Computed values

formula  space group  case  theory  remark  result  experimental value
ZrTa4C5(010)  Immm  slab thickness = 6.8 Å  GGA-PBE  -  density of states within about 0.2 eV of the Fermi level 0.364 states/eV per atom  -
GeSi3  Cm  neutral silicon vacancy (V(Si)) (site 1 of 9), 36-atom supercell, Ge-rich conditions  r²SCAN  doubtful: it includes the strain energy of another functional's geometry  formation energy 4.1 eV  -
W3Mo2  Fmmm  -  LDA  -  density of states within about 0.4 eV of the Fermi level 0.581 states/eV per atom  -
Sr3Ca2O5(010)  C2/m  slab thickness = 7.0 Å  LDA  -  surface energy 1.4 J/m2  -
B1 AlN  -  -  LDA  -  shear modulus (Hill average) 242.8 GPa; Young's modulus (Hill average) 559.2 GPa; elastic constant C11 466.8 GPa; elastic constant C12 167.8 GPa; elastic constant C44 336.0 GPa; Poisson's ratio (Hill average) 0.152  AlN (P63mc): shear modulus = 131 GPa (ceramic, average over several tests, plate impact tests), Young's modulus = 300 GPa (ceramic, 95% purity, zero open porosity); AlN (wurtzite, P63mc): Poisson's ratio = 0.239
WMoSe4  P-6m2  neutral antisite selenium on the tungsten sublattice (Se(W)), 24-atom host supercell  PBE+rVV10L  -  net spin moment of the cell 0.000 μB; largest spin moment on one atom 0.001 μB  -
Ag10P2S8I3Cl  Cm  -  GGA-PBE  -  calculated band gap 1.2 eV  -
In2Ga2AlP5  R3m  -  GGA-PBE  -  formation energy -0.4 eV/atom  -
NiTi2  Fm-3m  -  PW91  -  density of states within about 0.4 eV of the Fermi level 1.646 states/eV per atom  -
Pd(111)  Fm-3m  slab thickness = 6.8 Å  GGA-PBEsol  -  work function 5.4 eV  work function = 5.55 eV ((111) face)
Be10HfZr  P6/mmm  neutral Hf-on-Be antisite (site 2 of 3), 36-atom cell, from the pure elements  GGA-PBE  -  formation energy 4.1 eV  -
GaAlAsSb(010)  Cm  slab thickness = 10.5 Å  GGA-PBE  -  electron affinity 4.0 eV  -